- ordered AlAs0.75Sb0.25 (#25), biaxially strained by +0.5% in the (001) plane: PBEsol (remark: without LO-TO splitting) highest optical phonon frequency at Γ 367 cm^-1
- InAsS4 (#82): PET-OMAD-S+D3(BJ) (machine-learned potential) (remark: doubtful: it relaxed to a cell whose proportions differ from the given one's by over 8%; without LO-TO splitting) highest optical phonon frequency at Γ 402 cm^-1
- Au2CdZn (P4/mmm): r²SCAN (remark: without LO-TO splitting) highest optical phonon frequency at Γ 151 cm^-1
- Ti2ZnGa (#123): HSE06 (remark: without LO-TO splitting) highest optical phonon frequency at Γ 324 cm^-1
- CaYSn2 (#123): PBEsol (remark: without LO-TO splitting) highest optical phonon frequency at Γ 203 cm^-1
- ordered PbGe0.4Si0.6 (#160): PBEsol (remark: without LO-TO splitting) highest optical phonon frequency at Γ 521 cm^-1
- massicot (plumbous oxide): optB86b-vdW (remark: without LO-TO splitting) highest optical phonon frequency at Γ 410 cm^-1
- N (C2/c), at 6 GPa: r²SCAN+D3(BJ) (remark: without LO-TO splitting) highest optical phonon frequency at Γ 2509 cm^-1; vs experiment: N2 (Pa-3) at ambient pressure: highest zone-centre phonon 2328 cm⁻¹ (Raman)
- Na2SrGeCl6 (#146), same cell size and shape as Ag2SrGeCl6: PBEsol (remark: without LO-TO splitting) highest optical phonon frequency at Γ 241 cm^-1
- C2HgN2S2 (#12), at 1 gigapascals: rVV10 (remark: without LO-TO splitting) highest optical phonon frequency at Γ 2063 cm^-1; vs experiment: C2HgN2S2 (C2/m) at ambient pressure: highest zone-centre phonon 2112 cm⁻¹ (Raman spectroscopy)
- TiSiC2 (#8): PET-OMAD-S (machine-learned potential) (remark: without LO-TO splitting) highest optical phonon frequency at Γ 761 cm^-1
- Co2Pt2CuAl (#99): PBEsol (remark: without LO-TO splitting) highest optical phonon frequency at Γ 325 cm^-1
- GeSiC (P3m1): PET-OMat-S (machine-learned potential) (remark: without LO-TO splitting) highest optical phonon frequency at Γ 722 cm^-1
- YScIn2N4 (#12), biaxially strained by +2.4% in the (001) plane: PBEsol (remark: without LO-TO splitting) highest optical phonon frequency at Γ 584 cm^-1
- NiWS4 (P2/c): HSE06 (remark: without LO-TO splitting) highest optical phonon frequency at Γ 437 cm^-1
- chromium diphosphide (#187): PBEsol (remark: without LO-TO splitting) highest optical phonon frequency at Γ 538 cm^-1
- RuSn2 (I4/mcm), +1.6% biaxial strain in the (100) plane: r²SCAN (remark: without LO-TO splitting) highest optical phonon frequency at Γ 216 cm^-1
- LaGaSe2 (#31): r²SCAN (remark: without LO-TO splitting) highest optical phonon frequency at Γ 235 cm^-1
- aluminium monotelluride (#225), +1.5% axial strain in the [001] direction: HSE06 (remark: without LO-TO splitting) highest optical phonon frequency at Γ 148 cm^-1
- Pt7Ni2 (#162), biaxially strained by +1.6% in the (11-20) plane: MEAM (force field) (remark: without LO-TO splitting) highest optical phonon frequency at Γ 186 cm^-1
- C2BrNO (#2): HSE06+D3 (remark: without LO-TO splitting) highest optical phonon frequency at Γ 2382 cm^-1
- Ba3PCl3 (#221): r²SCAN (remark: without LO-TO splitting) highest optical phonon frequency at Γ 171 cm^-1
- Y2CBr2 (R-3m): BEEF-vdW (remark: without LO-TO splitting) highest optical phonon frequency at Γ 492 cm^-1
- Ga2AlNAs2 (#119), at 2.5 gigapascals: r²SCAN (remark: without LO-TO splitting) highest optical phonon frequency at Γ 485 cm^-1